Calculated properties

GaAl3As4 in P3m1 by DFT (PBE) → volume 23.8 Å³/atom
MgO in Fm-3m by GW (G₀W₀@PBE) → calculated band gap 7.15 eV; vs experimental value: band gap 7.8 eV (magnesia)
calcite-type ScBO3 in R-3c by DFT (PBEsol) → mean electron effective mass 1.42 m_e
antiperovskite Sr3NSb, +1.6% biaxial strain in the (111) plane by HSE06 hybrid DFT → calculated smallest direct gap 0.932 eV; vs experimental value: Sr3NSb (Pm-3m): optical gap 1.15 eV (at an unstated temperature, by diffuse reflectance, on a powder)